Q: What does PBE give for MoSn₂ (space group #139)?
A: The lowest q = 0 optical phonon frequency ν_opt (minus sign if imaginary) is 134.4 cm^-1.

Task: estimate the MACE-MPA-0 (machine-learned potential) result for Pb₂LaTaO₆ (space group #123).
Answer: lowest q = 0 optical phonon frequency ν_opt (minus sign if imaginary) -275.4 cm^-1

Q: What does r2SCAN give for Ba₂GaTaO₆ (space group #123) (+2.4% (100) biaxial strain)?
A: The lowest q = 0 optical phonon frequency ν_opt (minus sign if imaginary) is -138.9 cm^-1.

Q: What does MACE-MPA-0 (machine-learned potential) give for FeRe₂CSn (space group #123) (remark: not the ground state)?
A: The lowest q = 0 optical phonon frequency ν_opt (minus sign if imaginary) is 17.74 cm^-1.

Task: estimate the PBE+D3(BJ) result for berndtite (stannic sulfide) (space group #164).
Answer: lowest q = 0 optical phonon frequency ν_opt (minus sign if imaginary) 199.9 cm^-1, direction-averaged optical dielectric constant 8.362 and long-wavelength index of refraction (isotropic average) 2.892
When it is measured, the electronic permittivity is 7.6 (in the basal plane, infrared reflectivity) and the refractive index is 2.85 (at 589 nm, middle principal value).

Q: What does r2SCAN give for cubic Laves phase lanthanum dialuminide (space group #227) (under an applied pressure of 6 GPa)?
A: The lowest q = 0 optical phonon frequency ν_opt (minus sign if imaginary) is 116.6 cm^-1.

Q: What does PBE give for rock-salt NaBr (space group Fm-3m) (+2.4% biaxial strain in the (001) plane)?
A: The lowest q = 0 optical phonon frequency ν_opt (minus sign if imaginary) is 100.6 cm^-1, the direction-averaged optical dielectric constant is 2.794, the long-wavelength index of refraction (isotropic average) is 1.671 and the optical birefringence (extraordinary minus ordinary) is -0.003.
In the lab, unstrained NaBr (Fm-3m) shows an electronic permittivity of 2.64 and a refractive index of 1.6412 (at 589.3 nm).

Task: estimate the r2SCAN result for rhombohedral bismuth iron oxide.
Answer: lowest q = 0 optical phonon frequency ν_opt (minus sign if imaginary) 81.22 cm^-1

Q: What does PBE+D3(BJ) give for KPb₂PCl₂ (space group #187) (under an applied pressure of 6 GPa)?
A: The lowest q = 0 optical phonon frequency ν_opt (minus sign if imaginary) is 56.72 cm^-1.

Task: estimate the PBEsol result for NaO (space group P-62m).
Answer: lowest q = 0 optical phonon frequency ν_opt (minus sign if imaginary) 148.3 cm^-1, direction-averaged optical dielectric constant 2.506, long-wavelength index of refraction (isotropic average) 1.583 and optical birefringence (extraordinary minus ordinary) 0.136

Task: estimate the PET-OMat-S (machine-learned potential) result for W₃Ru₂Si₁₀ (space group #12).
Answer: lowest q = 0 optical phonon frequency ν_opt (minus sign if imaginary) 101.4 cm^-1

Task: estimate the PET-OMAD-S (machine-learned potential) result for HfTi2TaSi8 (space group Pm).
Answer: lowest q = 0 optical phonon frequency ν_opt (minus sign if imaginary) 116.6 cm^-1

Task: estimate the MACE-MPA-0 (machine-learned potential) result for AgCo₃ (space group #221).
Answer: lowest q = 0 optical phonon frequency ν_opt (minus sign if imaginary) 71.12 cm^-1

Task: estimate the PBEsol result for dipotassium trisulfide (space group #36) (+1.5% (001) biaxial strain).
Answer: lowest q = 0 optical phonon frequency ν_opt (minus sign if imaginary) 62.57 cm^-1

Task: estimate the PBEsol result for LiFeP (space group #129) (+1.5% axial strain in the [001] direction).
Answer: lowest q = 0 optical phonon frequency ν_opt (minus sign if imaginary) 247.4 cm^-1

Q: What does PBEsol give for Al2Ga2PAs3 (space group Pm)?
A: The lowest q = 0 optical phonon frequency ν_opt (minus sign if imaginary) is 76.43 cm^-1.

Q: What does PBEsol give for Mg2ZnO3 (space group P-3m1)?
A: The lowest q = 0 optical phonon frequency ν_opt (minus sign if imaginary) is 142.7 cm^-1 and the direction-averaged optical dielectric constant is 3.719.

Task: estimate the PBEsol result for CaF2-type nickel disilicide (under an applied pressure of 4.5 GPa).
Answer: lowest q = 0 optical phonon frequency ν_opt (minus sign if imaginary) 330.2 cm^-1

Task: estimate the PBEsol result for tungsten triselenide (space group #129) (remark: doubtful).
Answer: lowest q = 0 optical phonon frequency ν_opt (minus sign if imaginary) -68.59 cm^-1

Task: estimate the SevenNet-0 (machine-learned potential) result for Al₃P₂As (space group #156) (+0.75% axial strain in the [0001] direction).
Answer: lowest q = 0 optical phonon frequency ν_opt (minus sign if imaginary) 84.33 cm^-1

Q: What does MACE-MPA-0 (machine-learned potential) give for Ba₂SrTi₃O₉ (space group #25) (-1% axial strain in the [010] direction)?
A: The lowest q = 0 optical phonon frequency ν_opt (minus sign if imaginary) is -130.0 cm^-1.

Q: What does PBEsol give for double perovskite Ba₂YBiO₆ (space group #225)?
A: The lowest q = 0 optical phonon frequency ν_opt (minus sign if imaginary) is -120.8 cm^-1.

Task: estimate the MACE-MPA-0+D3(BJ) (machine-learned potential) result for CdSn₂Zn₃O₆ (space group #25).
Answer: lowest q = 0 optical phonon frequency ν_opt (minus sign if imaginary) 41.78 cm^-1

Task: estimate the PBE+D3 result for MgHgS₂ (space group #160) (-0.8% axial strain in the [11-20] direction).
Answer: lowest q = 0 optical phonon frequency ν_opt (minus sign if imaginary) 47.29 cm^-1